{"compound": "NbWO5", "space_group": "I4mm", "system": "on the lattice of ZrWO5", "method": "r2SCAN", "N(E) within ~0.2 eV of E_F [states/eV per atom]": 0.294}
{"compound": "HfSTe", "system": "2D sheet", "method": "PBEsol", "N(E) within ~0.2 eV of E_F [states/eV per atom]": 0.155}
{"compound": "SrCu2Ga", "space_group": "R-3m", "system": "+1% uniaxial strain along [0001], other dimensions held", "method": "WC", "N(E) within ~0.2 eV of E_F [states/eV per atom]": 0.478, "Fermi-surface average of v_F [10⁵ m/s]": 6.370}
{"compound": "NbW2Mo2", "space_group": "Fmmm", "system": "+1% biaxial strain in the (100) plane", "method": "PBEsol", "N(E) within ~0.2 eV of E_F [states/eV per atom]": 0.496, "ΔE vs. the undeformed cell [meV per atom]": 4.787, "average in-plane stress (σ_xx + σ_yy)/2 (tensile > 0) [GPa]": 5.020}
{"compound": "ThGeSe", "space_group": "I4/mmm", "system": "+2.4% uniaxial strain along [100], other dimensions held", "method": "SCAN", "remark": "doubtful", "N(E) within ~0.2 eV of E_F [states/eV per atom]": 0.143}
{"compound": "VMo3", "space_group": "Cmmm", "method": "SCAN", "N(E) within ~0.2 eV of E_F [states/eV per atom]": 0.508, "Fermi-surface average of v_F [10⁵ m/s]": 6.387}
{"compound": "Sn2Pb3Si3", "space_group": "R3m", "method": "LDA", "N(E) within ~0.2 eV of E_F [states/eV per atom]": 0.118}
{"compound": "InAlPCl", "space_group": "R3m", "system": "on the lattice of AuAlPCl", "method": "PBE+D3(BJ)", "N(E) within ~0.2 eV of E_F [states/eV per atom]": 0.126}
{"compound": "HfTiCr2N4", "space_group": "P2/m", "method": "PBEsol", "N(E) within ~0.2 eV of E_F [states/eV per atom]": 0.242, "spin polarization around the Fermi energy [%]": -66.69, "largest on-site spin moment [μB]": 2.234}
{"compound": "ScTiAl2O6", "space_group": "P-3m1", "method": "PBE", "N(E) within ~0.2 eV of E_F [states/eV per atom]": 0.189, "spin polarization around the Fermi energy [%]": 99.99, "largest on-site spin moment [μB]": 0.696}
{"compound": "TiMoTe4", "space_group": "P-6m2", "method": "r2SCAN", "N(E) within ~0.2 eV of E_F [states/eV per atom]": 0.223}
{"compound": "HfTiGe2Si2", "space_group": "F222", "system": "+2.4% biaxial strain in the (001) plane, other dimensions held", "method": "r2SCAN", "N(E) within ~0.2 eV of E_F [states/eV per atom]": 0.337, "ΔE vs. the undeformed cell [meV per atom]": 15.18, "average in-plane stress (σ_xx + σ_yy)/2 (tensile > 0) [GPa]": 5.933}
{"compound": "Ru2PtPd2Ni3", "space_group": "Pmm2", "system": "on the lattice of Fe2PtPd2Ni3", "method": "PBEsol", "N(E) within ~0.2 eV of E_F [states/eV per atom]": 1.529}
{"compound": "MoReTe4", "system": "2D sheet", "method": "r2SCAN", "N(E) within ~0.2 eV of E_F [states/eV per atom]": 0.340}
{"compound": "Li2FeTe2", "space_group": "P-4m2", "system": "+1% biaxial strain in the (001) plane, other dimensions held", "method": "LDA", "remark": "not the ground state", "N(E) within ~0.2 eV of E_F [states/eV per atom]": 0.978, "spin polarization around the Fermi energy [%]": -98.90, "largest on-site spin moment [μB]": 3.167}
{"compound": "rock-salt TiN", "method": "vdW-DF-cx", "N(E) within ~0.2 eV of E_F [states/eV per atom]": 0.406, "Fermi-surface average of v_F [10⁵ m/s]": 7.302}
{"compound": "rock-salt AlAs", "method": "LDA", "N(E) within ~0.2 eV of E_F [states/eV per atom]": 0.391, "Fermi-surface average of v_F [10⁵ m/s]": 7.551, "modulus of rigidity (Hill average) [GPa]": 36.76, "isotropic Young's modulus in the Voigt–Reuss–Hill (VRH) scheme [GPa]": 97.40, "E − E_ZB [meV per atom]": 207.7, "measured": "AlAs (F-43m): shear modulus 42.4 GPa, Young's modulus 116 GPa"}
{"compound": "TiTaRuCo5", "space_group": "Pmm2", "system": "+1% biaxial strain in the (100) plane", "method": "r2SCAN", "N(E) within ~0.2 eV of E_F [states/eV per atom]": 0.964, "ΔE vs. the undeformed cell [meV per atom]": 2.642, "average in-plane stress (σ_xx + σ_yy)/2 (tensile > 0) [GPa]": 3.645}
{"compound": "CoSn2", "space_group": "I4/mcm", "system": "-1.5% biaxial strain in the (001) plane", "method": "revPBE", "N(E) within ~0.2 eV of E_F [states/eV per atom]": 0.487}
{"compound": "GaAlNAs", "space_group": "P3m1", "system": "on the lattice of GaAlNP", "method": "PBEsol+D3(BJ)", "N(E) within ~0.2 eV of E_F [states/eV per atom]": 0.071}
{"compound": "AgAuCuSn", "space_group": "P3m1", "method": "LDA", "N(E) within ~0.2 eV of E_F [states/eV per atom]": 0.395, "Fermi-surface average of v_F [10⁵ m/s]": 8.954}
{"compound": "MgInCH", "space_group": "P4/mmm", "method": "rSCAN", "N(E) within ~0.2 eV of E_F [states/eV per atom]": 0.105}
{"compound": "Ag3Cu3In2", "space_group": "Pmm2", "system": "+2% uniaxial strain along [100], other dimensions held", "method": "PBEsol", "N(E) within ~0.2 eV of E_F [states/eV per atom]": 0.305, "ΔE vs. the undeformed cell [meV per atom]": 2.178, "σ (uniaxial, tension positive) [GPa]": 2.308}
{"compound": "RuNiSi4", "space_group": "R-3m", "system": "at 5 GPa", "method": "r2SCAN", "N(E) within ~0.2 eV of E_F [states/eV per atom]": 0.304}
{"compound": "Te", "space_group": "C2/m", "method": "r2SCAN", "remark": "doubtful: the k-mesh, or the interpolation on it, may be too coarse", "N(E) within ~0.2 eV of E_F [states/eV per atom]": 0.264, "Fermi-surface average of v_F [10⁵ m/s]": 6.524}
{"compound": "RhCo2Pt3", "space_group": "P4/mmm", "system": "+1% uniaxial strain along [100], other dimensions held", "method": "PBE", "N(E) within ~0.2 eV of E_F [states/eV per atom]": 1.365, "spin polarization around the Fermi energy [%]": -18.27, "largest on-site spin moment [μB]": 1.993, "ΔE vs. the undeformed cell [meV per atom]": 1.837, "σ (uniaxial, tension positive) [GPa]": 3.964}
{"compound": "FeO", "space_group": "F-43m", "system": "on the lattice of FeN", "method": "LDA", "N(E) within ~0.2 eV of E_F [states/eV per atom]": 0.878, "Fermi-surface average of v_F [10⁵ m/s]": 2.982, "largest on-site spin moment [μB]": 0.230, "measured": "FeO (Fm-3m): ordered moment 4.03 μB (for Fe, for the composition Fe₀.₉₉O, at 8 K, by neutron diffraction, on a powder)"}
{"compound": "Pt3Pd2Ge2Si3", "space_group": "Cmmm", "method": "AM05", "N(E) within ~0.2 eV of E_F [states/eV per atom]": 0.356}
{"compound": "Rh2Se3", "space_group": "R-3c", "system": "at 1.5 GPa", "method": "r2SCAN", "remark": "doubtful", "N(E) within ~0.2 eV of E_F [states/eV per atom]": 0.110}
{"compound": "NbN", "space_group": "Fm-3m", "method": "SCAN", "N(E) within ~0.2 eV of E_F [states/eV per atom]": 0.452, "Fermi-surface average of v_F [10⁵ m/s]": 8.702}
{"compound": "MnFePdNi", "space_group": "P4mm", "system": "+3.38% shear strain between [100] and [001]", "method": "PBEsol", "N(E) within ~0.2 eV of E_F [states/eV per atom]": 0.731, "Fermi-surface average of v_F [10⁵ m/s]": 3.412, "spin polarization around the Fermi energy [%]": -50.47, "largest on-site spin moment [μB]": 3.452, "ΔE vs. the undeformed cell [meV per atom]": 4.816, "shear stress τ [GPa]": 3.645}
{"compound": "B2 TiRu", "space_group": "Pm-3m", "system": "-1.6% biaxial strain in the (110) plane", "method": "PBE", "N(E) within ~0.2 eV of E_F [states/eV per atom]": 0.273, "Fermi-surface average of v_F [10⁵ m/s]": 6.484, "ΔE vs. the undeformed cell [meV per atom]": 9.254, "average in-plane stress (σ_xx + σ_yy)/2 (tensile > 0) [GPa]": -6.494}